First-principles data

BeCdZn<sub>2</sub>Se<sub>4</sub> [R3m] | PBEsol | C13 40.25 GPa | C33 126.8 GPa | C44 22.00 GPa | Poisson's ratio (Hill) 0.319 | isotropic aggregate V<sub>P</sub> 4.287 km/s | transverse acoustic velocity v<sub>T</sub> in polycrystalline form 2.211 km/s
ZrSn<sub>2</sub>S<sub>3</sub>Se<sub>3</sub> [P3m1] | HSE06+D3(BJ) | C13 14.61 GPa | C33 44.97 GPa | C44 12.89 GPa | Poisson's ratio (Hill) 0.239
Mn2FeMoO6 [R3] | PBEsol (remark: doubtful) | C13 133.4 GPa | C33 261.3 GPa | C44 40.35 GPa | max. atomic spin moment m<sub>s</sub> 3.440 μB | Poisson's ratio (Hill) 0.400 | isotropic aggregate V<sub>P</sub> 5.874 km/s [experiment: ordered moment = 3.8 μB (for Mn, 10 K, powder neutron diffraction)]
stannite-type ZnAg₂GeS₄ | HSE06 | C13 51.76 GPa | C33 91.94 GPa | C44 28.08 GPa | Poisson's ratio (Hill) 0.339 | isotropic aggregate V<sub>P</sub> 4.460 km/s | transverse acoustic velocity v<sub>T</sub> in polycrystalline form 2.204 km/s
In2Ga2AlP5 [I-4m2] | PBEsol | C13 58.65 GPa | C33 114.8 GPa | C44 53.13 GPa | Poisson's ratio (Hill) 0.273 | empirical Vickers hardness estimate 6.249 GPa | isotropic aggregate V<sub>P</sub> 5.665 km/s
NbRuCo2 [P4/mmm] | PBEsol | C13 198.8 GPa | C33 398.9 GPa | C44 185.0 GPa | Poisson's ratio (Hill) 0.284 | isotropic aggregate V<sub>P</sub> 6.628 km/s | transverse acoustic velocity v<sub>T</sub> in polycrystalline form 3.639 km/s
ZrPtPd2 [P4/mmm] | PBEsol | C13 159.6 GPa | C33 311.3 GPa | C44 114.4 GPa | Drude plasma energy ħω_p averaged over directions 2.564 eV | bare in-plane plasma frequency ω<sub>p</sub>,ab 2.603 eV | c-axis Drude plasma frequency 2.485 eV
Cs2K2ZnAs2 [R-3m] | PBEsol | C13 4.58 GPa | C33 36.86 GPa | C44 5.00 GPa | Poisson's ratio (Hill) 0.277 | isotropic aggregate V<sub>P</sub> 2.648 km/s | transverse acoustic velocity v<sub>T</sub> in polycrystalline form 1.470 km/s
BeHg2Zn2Te5 [R3m] | PBEsol | C13 31.03 GPa | C33 91.81 GPa | C44 18.36 GPa | Poisson's ratio (Hill) 0.315 | isotropic aggregate V<sub>P</sub> 3.324 km/s | transverse acoustic velocity v<sub>T</sub> in polycrystalline form 1.727 km/s
BaSrBiF [P4/nmm] | LDA | C13 23.46 GPa | C33 55.09 GPa | C44 14.19 GPa | Poisson's ratio (Hill) 0.304 | isotropic aggregate V<sub>P</sub> 2.914 km/s | transverse acoustic velocity v<sub>T</sub> in polycrystalline form 1.546 km/s
CoPt<sub>2</sub>Ni<sub>2</sub> [I4mm] | PBEsol | C13 201.5 GPa | C33 306.1 GPa | C44 141.0 GPa | max. atomic spin moment m<sub>s</sub> 1.871 μB | Poisson's ratio (Hill) 0.311 | isotropic aggregate V<sub>P</sub> 5.087 km/s
CuGaS<sub>2</sub> [R-3m] | PBEsol | C13 49.09 GPa | C33 296.1 GPa | C44 4.65 GPa | Poisson's ratio (Hill) 0.383
Sc<sub>2</sub>MgO<sub>4</sub> [R3m] | PBEsol | C13 90.54 GPa | C33 197.7 GPa | C44 66.93 GPa | Poisson's ratio (Hill) 0.323 | isotropic aggregate V<sub>P</sub> 8.110 km/s | transverse acoustic velocity v<sub>T</sub> in polycrystalline form 4.149 km/s
Ga<sub>3</sub>VO<sub>7</sub> [R3m] | PBEsol | C13 117.5 GPa | C33 234.3 GPa | C44 58.04 GPa | Poisson's ratio (Hill) 0.336 | isotropic aggregate V<sub>P</sub> 6.713 km/s | transverse acoustic velocity v<sub>T</sub> in polycrystalline form 3.333 km/s
TiZn<sub>2</sub>Si [P4/mmm] | PBEsol | C13 78.12 GPa | C33 218.3 GPa | C44 87.84 GPa | Drude plasma energy ħω_p averaged over directions 5.135 eV | bare in-plane plasma frequency ω<sub>p</sub>,ab 5.485 eV | c-axis Drude plasma frequency 4.351 eV
B<sub>5</sub>N<sub>2</sub>P<sub>2</sub>As [I-4m2] | GFN1-xTB (tight binding) | C13 124.1 GPa | C33 395.8 GPa | C44 183.0 GPa | Poisson's ratio (Hill) 0.192 | empirical Vickers hardness estimate 24.67 GPa | isotropic aggregate V<sub>P</sub> 10.71 km/s
BeHgZn2S4 [I-42m] | PBEsol | C13 62.79 GPa | C33 101.0 GPa | C44 45.94 GPa | Poisson's ratio (Hill) 0.307 | isotropic aggregate V<sub>P</sub> 4.921 km/s | transverse acoustic velocity v<sub>T</sub> in polycrystalline form 2.596 km/s
PdBaAs [P-6m2], on the lattice of LiBaAs | PBEsol | C13 35.94 GPa | C33 67.94 GPa | C44 24.53 GPa | Poisson's ratio (Hill) 0.306 | isotropic aggregate V<sub>P</sub> 3.560 km/s | transverse acoustic velocity v<sub>T</sub> in polycrystalline form 1.882 km/s
MgCdGe<sub>2</sub>P<sub>4</sub> [I-4] | PBEsol | C13 57.45 GPa | C33 89.79 GPa | C44 45.94 GPa | Poisson's ratio (Hill) 0.296 | isotropic aggregate V<sub>P</sub> 5.498 km/s | transverse acoustic velocity v<sub>T</sub> in polycrystalline form 2.958 km/s
Mo2GaC [R3m] | PBEsol | C13 165.0 GPa | C33 353.3 GPa | C44 145.2 GPa | Drude plasma energy ħω_p averaged over directions 5.099 eV | bare in-plane plasma frequency ω<sub>p</sub>,ab 5.783 eV | c-axis Drude plasma frequency 3.333 eV
CdZn<sub>2</sub>In<sub>2</sub>O<sub>6</sub> [R3m] | PBEsol | C13 92.79 GPa | C33 204.8 GPa | C44 30.94 GPa | Poisson's ratio (Hill) 0.379 | isotropic aggregate V<sub>P</sub> 5.395 km/s | transverse acoustic velocity v<sub>T</sub> in polycrystalline form 2.384 km/s
IrTaO<sub>4</sub> [I4<sub>1</sub>md] | HSE06 | C13 215.6 GPa | C33 370.4 GPa | C44 95.78 GPa | Poisson's ratio (Hill) 0.341 | isotropic aggregate V<sub>P</sub> 6.104 km/s | transverse acoustic velocity v<sub>T</sub> in polycrystalline form 2.997 km/s
Ca3STe2 [I4/mmm] | PBEsol | C13 16.37 GPa | C33 103.0 GPa | C44 21.91 GPa | Poisson's ratio (Hill) 0.233 | isotropic aggregate V<sub>P</sub> 4.562 km/s | transverse acoustic velocity v<sub>T</sub> in polycrystalline form 2.690 km/s
LiCd<sub>2</sub>InS<sub>4</sub> [I-42m] | PBEsol | C13 42.73 GPa | C33 62.65 GPa | C44 25.49 GPa | Poisson's ratio (Hill) 0.345 | isotropic aggregate V<sub>P</sub> 4.103 km/s | transverse acoustic velocity v<sub>T</sub> in polycrystalline form 1.997 km/s